Computed values

ZnCdTi2O6 [R3, no. 146], neutral Zn_Cd, cell size N_atoms = 40
functional: r2SCAN
theoretical widest gap near the Fermi level: 3.560 eV
theoretical gap between filled and empty levels: 3.560 eV

GeSi5N8 [I-4], Al substituting for Si (site 2 of 2), 1 in 10
functional: PBE
theoretical widest gap near the Fermi level: 3.135 eV
theoretical gap between filled and empty levels: 0.000 eV

ordered Mg0.2Zn0.8O [Cm, no. 8], neutral H_i, cell size N_atoms = 30
functional: PBEsol
theoretical widest gap near the Fermi level: 0.967 eV
theoretical gap between filled and empty levels: 0.000 eV
experimental value: Mg0.2Zn0.8O (wurtzite, P63mc): band gap 3.58 eV (film, 300 K, UV-Vis transmittance and reflectance)

cubic perovskite CsCaF3 [Pm-3m, no. 221]
functional: HSE06@PBE
theoretical widest gap near the Fermi level: 9.376 eV
theoretical gap between filled and empty levels: 9.376 eV